First-principles data

CAM-B3LYP+SOC run on LaBiAl2O6 (R3) (remark: without LO-TO splitting) finished: highest Γ-point phonon frequency = 768 1/cm
DFT (PBEsol) run on Al2Ni3As (R-3m), fixed Mg2Ni3As cell finished: Drude plasma energy ħω_p averaged over directions = 4.194 eV, ab-plane unscreened plasma frequency = 3.433 eV, Drude ħω_p (c-axis component) = 5.404 eV, orientation-averaged ρλ product = 14.35 10⁻¹⁶ Ω m², basal-plane ρλ = 18.03 10⁻¹⁶ Ω m², out-of-plane (c-axis) ρλ product = 10.19 10⁻¹⁶ Ω m²
rSCAN run on Pd3PtGe4 (Pm) (remark: doubtful: it includes the strain energy of another functional's geometry) finished: ΔH_mix relative to PtGe (Pnma) and PdGe (Pnma) = -8.701 meV per atom
hybrid DFT (HSE06) run on VAu4 (I4/mmm), (001) in-plane biaxial strain of -3% (remark: doubtful) finished: energy difference ΔE with respect to the unstrained lattice = 12.34 meV per atom
DFT (PBEsol) run on Mg4HgSTe4 (R3m) (remark: without LO-TO splitting) finished: highest Γ-point phonon frequency = 354 1/cm
hybrid DFT (HSE06) run on TlSeO3F (P21/m) finished: average electron effective mass = 0.57 m0
r²SCAN+rVV10 run on C54 TiSi2 (Fddd), +1.2% uniaxial strain along [001] finished: average volume per atom = 14.0 Å³ per atom [experimental value: unstrained TiSi2 (Fddd): volume 14.14 Å³/atom (diffraction)]
r²SCAN+D3(BJ) run on CaLa2Hg3 (P4/mmm) finished: formation enthalpy = -0.61 eV atom⁻¹